We ran PBEsol on MoAlOF2 (P4/mmm) (at the lattice parameters of MoInOF2) (remark: doubtful) and found that its net moment is 0.1 μB/atom. When ordered Al0.25In0.25Ga0.5P0.25Sb0.75 (P1) is calculated with PET-MAD-S 1.6 (machine-learned potential), the volume is 28 Å³/atom. In the lab, unstrained Mn2AlB2 (Cmmm) shows a band gap of 0 eV (metallic, no gap). When Mn2AlB2 MAB phase (Cmmm) (-1.2% biaxial strain in the (100) plane) is calculated with HSE06, the calculated band gap is 0.0 eV. We ran LDA on Hf2WPt (P4/mmm) and found that its volume is 17 Å³/atom.